DFT results

orthorhombic Zr2Al3 (space group Fdd2) (ε_biax = -3% in the (001) plane) was studied in PBEsol, where its R(589 nm) equals 52.70 %, its refractive index at 589 nm equals 3.675, its k (589 nm) equals 3.037, its refractive index at 193 nm equals 1.537 and its k (193 nm) equals 2.824. USAs (space group P4/nmm) was studied in PBEsol, where its density equals 10.00 g/cc, its mean distance to the closest neighbouring atom equals 2.721 Å, its unit-cell parameter a equals 3.801 Å, its cell parameter along the c axis equals 7.932 Å and its ⟨d_NN⟩ (S site, 5-fold coordination) equals 2.739 Å. Experiment gives it a density of 9.326 g/cm³ (PbFCl type, X-ray diffraction) and a = 3.86, c = 8.128 Å (diffraction). Within PET-OMat-S (machine-learned potential), monoclinic Pd3Au2Ga2 (space group C2/m) is found to have a formation enthalpy of -0.40 eV/atom. Within r2SCAN+SOC, cubic Ti3Sn (space group Pm-3m) (ε_biax = -1.2% in the (110) plane) (remark: doubtful) is found to have an average Fermi velocity of 1.886 10⁵ m/s. tetragonal PtZn8 (space group I4/mmm) was studied in HSE06, where its calculated E_g equals 0.00 eV. Within r2SCAN, tetragonal BaAuSn3 (space group I4mm) (ε_biax = -2% in the (001) plane) is found to have a unit-cell parameter a of 4.958 Å, a cell parameter along the c axis of 11.40 Å, a density of 8.183 g/cc, a mean distance to the closest neighbouring atom of 2.943 Å, a shortest center-to-vertex distance in the Ba coordination polyhedron of 3.688 Å and a first-shell Ba bond distance (max.) of 4.556 Å. Experiment gives unstrained BaAuSn3 (I4mm) a = 4.997, c = 11.111 Å (293 K, diffraction). Within HSE06+D3, C7H6FN3O4S2 (space group P1) (+2.4% biaxial strain in the (001) plane, other dimensions held) is found to have a calculated lowest direct bandgap of 4.764 eV. tetragonal Ti2TaSn (space group P4_2/mmc) (ε_biax = -2% in the (001) plane) was studied in HSE06, where its calculated E_g equals 0.00 eV. Within r2SCAN+rVV10, triclinic C6H4F8N2O6 (space group P-1) is found to have a V/N of 10.1 Å³/atom. As measured, it has a volume of 11.69 Å³/atom (293 K, diffraction). Within PBEsol, monoclinic Zr2Ti3Ge4 (space group P2_1/c) is found to have a DOS within ~0.4 eV of E_F of 0.612 states/eV per atom. Within LDA, tetragonal Pb3Zn2S5 (space group I4/mmm) (remark: doubtful: the gap is so narrow that the bands may be inverted) is found to have a hole conductivity effective mass (directional harmonic mean) of 0.235 m_e. trigonal Sr2BO3Br (space group P321) was studied in r2SCAN (remark: doubtful: the cell is unstable against strain in DFT), where its elastic constant C11 equals -74.42 GPa, its elastic constant C12 equals 162.7 GPa, its elastic constant C13 equals 7.88 GPa, its elastic constant C33 equals 33.35 GPa and its elastic constant C44 equals -76.41 GPa.